First-principles data

compound, symmetry, system, method, volume [Å³/atom], experimental value
Ta12Na5N20, C2/m, -, r²SCAN, 11.9, -
Nb4Ba2O7, I4/mmm, -, r²SCAN, 15.8, -
NaBiS2, R-3m, -, r²SCAN, 24.0, -
BiCdPtPd, Cmcm, -, r²SCAN, 19.4, -
VTiC, R-3m, -, r²SCAN, 11.9, -
ZnCuLaBaSi2, P3m1, -, r²SCAN, 24.0, -
SnMgRb2Se4, I-42m, -, r2SCAN+rVV10, 29.5, -
silver(I) sulfide, P2_12_12_1, -, r²SCAN, 19.9, Ag2S (P21/c): volume = 18.95 Å³/atom (diffraction)
Li2SiB3, R-3m, -, r²SCAN, 12.4, -
Al8Ni7Ca, R3m, -, r²SCAN, 13.8, -
Ni9SiTe2, P-4m2, -, r²SCAN, 14.2, -
Hf5PbSnB8, P3m1, -, r²SCAN, 12.7, -
Nb8Zn4Ga20H, Pmm2, no spin, r²SCAN, 15.2, -
AlNaS2, I-42d, -, r²SCAN, 22.5, -
Pt16Ni16Ge6Si24BAs, P1, -, r²SCAN, 13.8, -
ThGaO, R-3m, -, PBEsol, 19.5, -
Zr4GaC2S4, P2/m, -, r²SCAN, 17.1, -
GeSeS, P-1, -, r2SCAN+D4, 26.4, -
Cr2PtO6, P4_2/mnm, -, r²SCAN, 9.9, -
VHf2Si2, P4/mbm, -, r²SCAN, 16.5, -
ZnUO4, P2/c, -, r²SCAN, 12.1, -
PaCuSr2O6, P2_1/c, -, r²SCAN, 13.7, -
holmium dititanate, Fd-3m, no spin, r²SCAN, 11.6, -
strontium fluorotitanate, P4_2/mcm, -, r²SCAN, 14.0, -
NbTiO4, Aem2, -, r²SCAN, 12.4, -
Hf3MgLiN4, R3m, -, r²SCAN, 11.1, -
BiInTeO6, P-31c, -, r²SCAN, 13.8, -
GeMoO5, P4/n, -, r²SCAN, 12.5, -
Sc10C5Sb4HF, P3m1, -, r²SCAN, 16.4, -
HgCu2SiTe3S, Cm, -, r2SCAN+rVV10, 25.2, -
CdZnSeS, Pna21, -, r2SCAN+rVV10, 23.5, -
MgSO4, Pnma, -, HSE06, 11.5, "volume = 11.35 Å³/atom (293 K, diffraction)"